When Sc₃Zr₅Ga₂C₅Br (No. 160) is calculated with r2SCAN, the bulk elastic modulus is 130 GPa.
When the (201) surface of Zr4C2O (C2/m) is calculated with r2SCAN, the surface energy per unit area is 1.82 J m-2.
We ran r2SCAN on GdFeO3-type YTiO₃ and found that its maximum local moment m_max is 0.65 μB, its μ_0M_s is 0.20 T and its energetic preference for ferromagnetism over the lowest-lying alternative ordering is 10 meV per magnetic atom. When it is measured, the ordered moment is 0.753 μB (for Ti, the component along the 7.6 Å axis, at 2 K, by neutron diffraction, on a powder) and the saturation moment per atom is 0.168 μB (orthorhombic GdFeO3-type perovskite, single crystal, 5 K, SQUID magnetometry).
When Ca6HgZn14Sb14 (P-3) (no spin) is calculated with HSEsol, the theoretical bandgap energy is 0.00 eV.
We ran HSE06 with spin-orbit coupling where it matters, at 300 K on chalcopyrite copper aluminum sulfide and found that its density of states effective mass of holes calculated with the HSE06 hybrid functional is 1.31 m_e.
When Na3LiBi4Se8 (R-3m) is calculated with HSE06, the theoretical bandgap energy is 1.68 eV.
When the (100) surface of Bi3SnTa3WO16 (P-1) is calculated with the study of adsorption in HSE06 (starting from r2SCAN's structures), the energy of adsorption of OH from the Heyd–Scuseria–Ernzerhof (HSE06) functional is 1.68 eV.
When the LaNiAl (101̄0) surface (No. 189) (no spin) is calculated with r2SCAN, the work function φ is 2.43 eV.